DFT results

SbAsO4 (C2/c); r2SCAN+D4; magnetic moment per atom: 0.00 μB/atom
In2GaAlP4 (I-42m); r2SCAN's bands and phonons, by Fröhlich's formula; larger of the electron and hole Fröhlich coupling constants, using r2SCAN phonons: 0.30
titanium vanadium hydride TiVH<sub>3</sub> (P4/nmm, #129), element: H; PET-MAD, harmonic (on a structure that the potential relaxed and DFT didn't); minimum optical mode frequency at Γ from a machine-learning force field (MLFF, imaginary modes negative): 160 cm⁻¹; highest Γ-point phonon frequency without LO-TO splitting (machine-learning potential): 1420 cm⁻¹; lowest cell-doubling zone-boundary phonon frequency (MLIP, imaginary modes shown as negative): 80 cm⁻¹; MLIP minimum phonon frequency ω<sub>min</sub> (negative if imaginary, otherwise 0): 0 cm⁻¹; phonon ω<sub>max</sub> (MLIP): 1441 cm⁻¹; ⟨ω<sub>ph</sub>⟩ (ML potential): 852 cm⁻¹
ThTe5 (Cmcm); r2SCAN+rVV10, from the optical spectrum; ω<sub>p</sub>,intra: 5.84 eV
potassium lithium antimonide K<sub>2</sub>Li<sub>3</sub>Sb (P3m1, #156); r2SCAN meta-GGA; formation enthalpy: -0.43 eV atom⁻¹
strontium bismuth tantalum oxide Sr<sub>2</sub>BiTaO<sub>6</sub> (P-1, #2); HSE06 hybrid DFT; atomic volume: 14.8 Å^3/atom
sodium beryllium fluoride NaBeF<sub>3</sub> (R-3c, #167); r2SCAN meta-GGA; ion-clamped dielectric constant: 1.78
orthorhombic NbO<sub>3</sub>Sr; r2SCAN meta-GGA; atomic volume: 13.1 Å^3/atom; vs expt.: volume 13.07 Å³/atom (diffraction)
cesium strontium arsenide CsSrAs (Pnma, #62); r2SCAN+rVV10; atomic volume: 36.8 Å^3/atom
TaNbC (P3m1); r2SCAN meta-GGA; 300 K resistivity of 8-nm-wide square nanowires calculated with the r²SCAN functional: 46.8 μΩ·cm
yttrium iridium phosphide YIrP (I4<sub>1</sub>md, #109); GGA-PBEsol; ω<sub>ln</sub>: 10.7 meV; λ<sub>L</sub> (clean limit): 71 nm; superconducting coherence length in the clean limit: 70 nm; Fermi-surface variation of the superconducting energy gap Δ: 65 %; λ⟨ω²⟩: 229 meV²
lead indium zirconium sulfide PbIn<sub>2</sub>Zr<sub>2</sub>S<sub>4</sub> (P-3m1, #164); GGA-PBEsol; calculated band gap: 0.00 eV